At the PBEsol0 level, InAl3P3N (Pmm2) shows a computed min. direct gap of 2.322 eV.

According to HSE06 hybrid DFT, CdMg4O5 (I4/mmm, No. 139) has a computed min. direct gap of 4.499 eV.

At the HSE06+D3 level, C10H5F5Fe (P2_1/m, No. 11) (at a pressure of 1 GPa) shows a computed min. direct gap of 4.832 eV.

According to TASK, HgGaCl4 (P-1, No. 2) (at a pressure of 1 GPa) has a computed min. direct gap of 3.770 eV.

At the HSE06 hybrid DFT level, B2PAs (I-42d, No. 122) (uniaxially strained by +1.6% along [001], zero transverse strain) shows a computed min. direct gap of 2.189 eV, a harmonic mean of the directional hole effective masses of 0.258 m_e, an energy difference ΔE with respect to the unstrained lattice of 3.196 meV per atom and an applied uniaxial stress (σ > 0 for tension) of 5.202 GPa.

According to HSE06 hybrid DFT, Ag2CdGeS4 (Pmn2_1, No. 31) has a computed min. direct gap of 1.805 eV and a median of the energy distribution of optical transitions of 6.707 eV. In experiments on Ag2CdGeS4 (Pna21), the band gap is 2.32 eV (UV/vis/NIR diffuse reflectance).

At the r2SCAN meta-GGA level, Y6ScBN8 (P2/m, No. 10) shows a computed min. direct gap of 0.735 eV.

According to HSE06 hybrid DFT, Ga7As6Sb (R3m, No. 160) has a computed min. direct gap of 0.470 eV.

At the HSE06 hybrid DFT level, NbVO5 (P4/nmm, No. 129) (uniaxial strain ε = +1% along [001]) shows a computed min. direct gap of 3.059 eV.

At the HSE06 hybrid DFT level, SrB2PtO6 (R-3, No. 148) (-1.2% isotropic strain within the (0001) plane) shows a computed min. direct gap of 4.361 eV, a harmonic mean of the directional hole effective masses of 2.242 m_e, an energy difference ΔE with respect to the unstrained lattice of 2.724 meV per atom and a half-trace of the in-plane stress tensor (compression negative) of -2.941 GPa.

According to RS-DDH, carbon dioxide-III (Cmce, No. 64) has a computed min. direct gap of 12.08 eV.

At the HLE17 level, Nb2Re2S7Te (Pm, No. 6) (uniaxial strain ε = +1% along [010]) shows a computed min. direct gap of 0.882 eV.